Simulation summary

VMnB₄ (#47) (biaxial ε∥ = +1.2%, (100) plane) was studied in MACE-MPA-0 (machine-learned potential), where its strain energy per atom equals 3.434 meV atom⁻¹ and its direction-averaged in-plane stress σip (positive for tension) equals 5.874 GPa. Within GLLB-SC, orthorhombic zinc germanium nitride (#33) (biaxial ε∥ = +2.4%, (010) plane) is found to have a hole effective mass (harmonic mean over directions) of 0.465 mₑ. Within PBEsol, orthorhombic perovskite potassium niobate (-2.25% biaxial strain in (100), no Poisson relaxation) is found to have a strain energy per atom of 15.26 meV atom⁻¹ and a direction-averaged in-plane stress σip (positive for tension) of -8.698 GPa. Within PBE, Ta2NbVO10 (Pm) (-1% biaxial strain in the (100) plane) is found to have an electron band mass of 2.09 mₑ. AuCuSn₂ (#162) was studied in PET-OMat-S (machine-learned potential), where its isotropic shear modulus μ (Hill approximation) equals 34.27 GPa, its polycrystalline Young's modulus (Hill) equals 88.27 GPa, its C11 equals 110.4 GPa, its C12 equals 45.92 GPa, its C13 equals 46.07 GPa and its C33 equals 128.5 GPa. BiTe₃ (#160) was studied in PBE+D4, where its V/N equals 32.4 Å3/atom. Within PW91, MgLu₂Al (#225) is found to have a V/N of 23.2 Å3/atom. Within PBEsol, cubic silver oxide is found to have a V/N of 17.3 Å3/atom. When it is measured, the volume is 17.98 Å³/atom (diffraction). LaNiGa₂ (#65) (biaxial ε∥ = +2.25%, (001) plane) was studied in MACE-MPA-0 (machine-learned potential), where its strain energy per atom equals 9.786 meV atom⁻¹ and its direction-averaged in-plane stress σip (positive for tension) equals 3.306 GPa. Within revPBE, GeHfO4 (Cmmm) is found to have an electron band mass of 0.29 mₑ. Within SevenNet-0 (machine-learned potential), SnSi₂Ge₃ (#44) (under uniaxial strain of -1% in the [001] direction) (remark: without LO-TO splitting) is found to have a top zone-centre optical mode of 336 cm⁻¹. wurtzite HgSe (P63mc) (on the lattice of CdSe) was studied in PBEsol, where its compression modulus equals 61 GPa. Experiment gives unstrained HgSe (zincblende, F-43m) a bulk modulus of 51.7 GPa. Ta₂O₅ (tantalum pentoxide) (#65) (biaxial ε∥ = +0.5%, (001) plane) was studied in HSE06@PBE, where its calculated VBM–CBM gap equals 3.97 eV. In the lab, unstrained Ta2O5 (phase not stated) shows a band gap of 4.0 eV (approximate). Within PBEsol, Rb₂KNbO₈ (#121) is found to have an electron band mass of 2.27 mₑ. Within r2SCAN, TiNbO₄ (#119) (biaxial ε∥ = +1.6%, (001) plane) is found to have a magnetic moment of 0.12 Bohr magnetons per atom. lautite (CuAsS) was studied in r2SCAN, where its calculated VBM–CBM gap equals 0.00 eV.